B3LYP run on rock salt UO finished: U spin moment = 2.24 μ_B
vdW-DF2 run on USi2 in I41/amd finished: U spin moment = 2.17 μ_B
r²SCANh run on UN in Fm-3m finished: U spin moment = 1.75 μ_B [measured: ordered moment 0.75 μB (for U)]
r2SCAN run on uranium arsenide UAs2 in #129 finished: U spin moment = 1.91 μ_B [measured: ordered moment 1.6 μB (for U, 4.2 K)]
MS2 run on uranium boride UB2 in #191 finished: U spin moment = 0.00 μ_B
PBE0 run on uranium boride UB4 in #127 finished: U spin moment = 1.95 μ_B